{"formula": "tetragonal Cu2MgSr", "sg": "P4/mmm, #123", "xc": "SCAN+rVV10", "density of states within about 0.4 eV of the Fermi level [states/eV per atom]": 0.430}
{"formula": "orthorhombic HgAuCsTeSe", "sg": "Pmma, #51", "case": "2 + 2 superlattice", "xc": "r²SCAN", "mean electron effective mass [m_e]": 0.50}
{"formula": "monoclinic TiNi", "sg": "P2_1/m, #11", "xc": "GGA-PBEsol", "volume [Å³/atom]": 13.2, "experiment": "volume = 13.70 Å³/atom (diffraction)"}
{"formula": "trigonal Ni2Fe", "sg": "P-3m1, #164", "xc": "PBEsol+DMFT", "largest lasting moment of a d shell in the paramagnet [μB]": 1.896, "largest instantaneous moment of a d shell [μB]": 2.417}
{"formula": "ZrTiNi2Pd2", "sg": "Cmm2", "case": "2 + 2 superlattice", "xc": "MACE-MPA-0 (machine-learned potential)", "volume [Å³/atom]": 15.3}
{"formula": "cubic PtTi3", "sg": "Pm-3m, #221", "xc": "r²SCAN", "density of states within about 0.4 eV of the Fermi level [states/eV per atom]": 1.335}
{"formula": "La2Au2AlInGa4", "sg": "Pmm2", "case": "1 + 1 superlattice", "xc": "r²SCAN", "density [g/cm³]": 8.504, "mean distance to the nearest neighbour [Å]": 2.705, "lattice constant a [Å]": 4.383, "lattice constant b [Å]": 4.398, "lattice constant c [Å]": 11.07, "mean distance from In to its 4 nearest neighbours [Å]": 2.720}
{"formula": "Pb2SeS", "sg": "P4/mmm", "case": "3 + 3 superlattice", "xc": "PET-MAD-S 1.6 (machine-learned potential)", "volume [Å³/atom]": 28.2}
{"formula": "MgCo2Zn3Si2", "sg": "P3m1", "xc": "AM05", "remark": "doubtful: it includes the strain energy of another functional's geometry", "formation energy [eV/atom]": -0.29}
{"formula": "rhombohedral Ga2ZnCuZr2Hf2", "sg": "R-3m, #166", "case": "2 + 2 superlattice", "xc": "GGA-PBEsol", "volume [Å³/atom]": 17.5}
{"formula": "monoclinic Cu4AgCoTa2", "sg": "P2_1/m, #11", "case": "2 + 2 superlattice", "xc": "GGA-PBEsol", "formation energy [eV/atom]": 0.07}
{"formula": "orthorhombic AgTi2Zr2", "sg": "Cmmm, #65", "case": "1 + 1 superlattice", "xc": "EAM (force field)", "volume [Å³/atom]": 19.8}